DFT results

- Rb<sub>4</sub>HgP<sub>2</sub> (R-3m): DFT-PBEsol direction-averaged hole mass m<sub>h</sub> (harmonic mean) 1.779 m0, shear modulus (VRH average) 7.65 GPa, Young's modulus E in the Hill approximation 19.80 GPa, single-crystal elastic constant C11 27.65 GPa, single-crystal elastic constant C12 10.26 GPa
- Pb<sub>2</sub>Zn<sub>4</sub>S<sub>5</sub>Se (R3m): PET-MAD-S 1.6 (machine-learned potential) min. optical phonon freq. at Γ (imag. as negative) -33.69 cm^-1
- Zr<sub>2</sub>CoGe (P2<sub>1</sub>/m): DFT-HSE06 calculated energy band gap 0.00 eV
- SnCd5Se5Te (P3m1), on the lattice of SnGe5Se5Te: TPSS mean density of states in a window of roughly ±0.4 eV centred on E<sub>F</sub> 0.143 states/eV per atom
- Sc<sub>2</sub>InAlN<sub>4</sub> (Pm), +1.5% biaxial strain parallel to (010): MN15 calculated energy band gap 4.45 eV
- ordered Si<sub>0.5</sub>Sn<sub>0.5</sub> (P6<sub>3</sub>mc), -1.5% equibiaxial strain in (0001), other strain components zero: MACE-MPA-0 (machine-learned potential) (remark: without LO-TO splitting) highest optical phonon frequency at Γ 323 cm^-1
- Cs<sub>2</sub>PdSe<sub>2</sub> (Immm): RS-DDH+SOC calculated minimum direct band gap 2.584 eV
- BaPtZn<sub>2</sub>Ga (I4mm): DFT-r2SCAN c-axis resistivity scaling figure of merit (ρ<sub>0λ</sub>) 20.78 10⁻¹⁶ Ω m²
- Rb2Na2MgZn3As4 (Fmm2): DFT-HSE06 cell volume per atom 25.6 Å^3/atom
- bismuth bromide (C2/m): rev-vdW-DF2 cell volume per atom 36.5 Å^3/atom [expt.: volume 36.37 Å³/atom (diffraction)]
- Li<sub>2</sub>PbGeS<sub>3</sub>Se (Cm): DFT-r2SCAN shortest Li nearest-neighbour distance 2.432 Å, longest Li bond length in the first coordination shell 2.583 Å
- Ti<sub>4</sub>SiC<sub>2</sub>S (P-6m2): DFT-PBEsol electrical resistivity at 300 K 21.5 μΩ cm